DFT results

MoP in I4₁md, no. 109
functional: DFT (LDA)
density of states within about 0.2 eV of the Fermi level: 0.583 states/eV per atom
mean Fermi velocity: 4.053 10⁵ m/s

InAs in P4/mmm, on the lattice of InSb
functional: SCAN
density of states within about 0.2 eV of the Fermi level: 0.514 states/eV per atom

CsCl-type ZrCu, +1.5% biaxial strain in the (001) plane, other dimensions held
functional: DFT (LDA)
density of states within about 0.2 eV of the Fermi level: 1.325 states/eV per atom
mean Fermi velocity: 3.113 10⁵ m/s
energy relative to the unstrained cell: 6.269 meV/atom
mean in-plane stress, positive in tension: 3.975 GPa

Na₄Au₂CTe in Amm2, no. 38, on the lattice of Na4Au2CSe
functional: DFT-PBEsol
remark: doubtful
density of states within about 0.2 eV of the Fermi level: 0.054 states/eV per atom

C15 LaPt₂
functional: vdW-DF
density of states within about 0.2 eV of the Fermi level: 0.412 states/eV per atom

rhombohedral Sb in R3̄m, no. 166, +1% uniaxial strain along [11-20]
functional: MS2
remark: doubtful
density of states within about 0.2 eV of the Fermi level: 0.111 states/eV per atom

NbWS₂Te₂, two-dimensional crystal
functional: DFT-r2SCAN
density of states within about 0.2 eV of the Fermi level: 0.566 states/eV per atom

Si₂CGe in P3m1, no. 156
functional: DFT-r2SCAN
density of states within about 0.2 eV of the Fermi level: 0.177 states/eV per atom

Pd₄Al₃Sn in R3, no. 146, on the lattice of Pd4Al3Ge
functional: SCAN
density of states within about 0.2 eV of the Fermi level: 0.190 states/eV per atom

NbSnSe₂Te₂ in P2/m, no. 10
functional: PBE+D3(BJ)
density of states within about 0.2 eV of the Fermi level: 0.433 states/eV per atom

AgIn₂ in I4/mmm, no. 139, at 2 GPa
functional: WC
density of states within about 0.2 eV of the Fermi level: 0.426 states/eV per atom
mean Fermi velocity: 11.60 10⁵ m/s

delta-TaN in Fm3̄m, no. 225
functional: DFT (LDA)
density of states within about 0.2 eV of the Fermi level: 0.412 states/eV per atom

RuGe in Pnma, no. 62
functional: DFT-r2SCAN
density of states within about 0.2 eV of the Fermi level: 0.780 states/eV per atom

Hf3TiN4 in R-3m, +2% biaxial strain in the (0001) plane
functional: DFT-r2SCAN
density of states within about 0.2 eV of the Fermi level: 0.318 states/eV per atom
energy relative to the unstrained cell: 12.88 meV/atom
mean in-plane stress, positive in tension: 9.440 GPa

SrAl₂Si₂ in P3̄m1, no. 164
functional: DFT-PBEsol
density of states within about 0.2 eV of the Fermi level: 0.150 states/eV per atom

Mn₃Zn₂Tl in P4/mmm, no. 123
functional: DFT-r2SCAN
density of states within about 0.2 eV of the Fermi level: 0.454 states/eV per atom
spin polarisation near the Fermi level: -43.45 %
largest spin moment on one atom: 3.853 μB

ThCu₂ in P6/mmm, no. 191
functional: r2SCAN+rVV10
density of states within about 0.2 eV of the Fermi level: 0.634 states/eV per atom
mean Fermi velocity: 4.373 10⁵ m/s

PdTaNbS₆ in Cm, no. 8
functional: PBE+D3(BJ)
density of states within about 0.2 eV of the Fermi level: 0.161 states/eV per atom

TiNiAl₂ in I4/mmm, no. 139, +4.5% uniaxial strain along [001], other dimensions held
functional: DFT-PBE
density of states within about 0.2 eV of the Fermi level: 0.979 states/eV per atom
mean Fermi velocity: 2.305 10⁵ m/s
spin polarisation near the Fermi level: 15.92 %
largest spin moment on one atom: 0.785 μB
energy relative to the unstrained cell: 9.703 meV/atom
uniaxial stress, positive in tension: 4.734 GPa

NiCu4 in C2/m, +3% biaxial strain in the (001) plane
functional: WC
density of states within about 0.2 eV of the Fermi level: 0.447 states/eV per atom
energy relative to the unstrained cell: 9.634 meV/atom
mean in-plane stress, positive in tension: 3.437 GPa

HfTi₂NbN₄ in P4mm, no. 99
functional: PW91
density of states within about 0.2 eV of the Fermi level: 0.401 states/eV per atom

Ta₂WMo₂ in Fmmm, no. 69
functional: rSCAN
density of states within about 0.2 eV of the Fermi level: 0.539 states/eV per atom

Bi₂RuAlO₆ in R3, no. 146, on the lattice of Bi2RuScO6
functional: rSCAN
density of states within about 0.2 eV of the Fermi level: 0.422 states/eV per atom
spin polarisation near the Fermi level: -99.99 %
largest spin moment on one atom: 0.765 μB

SnAs₂Se₂Te₂ in R3m, no. 160, on the lattice of SnSb2Se2Te2
functional: rev-vdW-DF2
remark: doubtful
density of states within about 0.2 eV of the Fermi level: 0.066 states/eV per atom

CsCl-type AlRh
functional: DFT-PBEsol
density of states within about 0.2 eV of the Fermi level: 0.259 states/eV per atom
mean Fermi velocity: 5.242 10⁵ m/s

ZrHf₃Si₂Ge₂ in Pmm2, no. 25
functional: optB88-vdW
density of states within about 0.2 eV of the Fermi level: 0.388 states/eV per atom

NbW2Ga6 in C222
functional: DFT-PBEsol
density of states within about 0.2 eV of the Fermi level: 0.628 states/eV per atom

MgIn in Pm3̄m, no. 221
functional: AM05
density of states within about 0.2 eV of the Fermi level: 0.405 states/eV per atom
mean Fermi velocity: 15.01 10⁵ m/s

Ni₃AgCu₂Sn₂ in Pmm2, no. 25
functional: revPBE
density of states within about 0.2 eV of the Fermi level: 0.626 states/eV per atom

LaRu2Cd2B in P4/mmm, +4.5% biaxial strain in the (001) plane, other dimensions held
functional: DFT-PBE
density of states within about 0.2 eV of the Fermi level: 0.620 states/eV per atom

tetrataenite (NiFe), -1% biaxial strain in the (001) plane
functional: DFT-PBEsol
density of states within about 0.2 eV of the Fermi level: 0.622 states/eV per atom
mean Fermi velocity: 4.512 10⁵ m/s
spin polarisation near the Fermi level: -28.36 %
largest spin moment on one atom: 2.511 μB
energy relative to the unstrained cell: 2.141 meV/atom
mean in-plane stress, positive in tension: -2.691 GPa
experiment: unstrained NiFe (alloy, Fm-3m): ordered moment = 2.6 μB (for Fe, neutron diffuse scattering)

Co3NiTi2 in Amm2, on the lattice of Co3NiIn2
functional: DFT-PBE
density of states within about 0.2 eV of the Fermi level: 1.180 states/eV per atom
spin polarisation near the Fermi level: -47.57 %
largest spin moment on one atom: 1.045 μB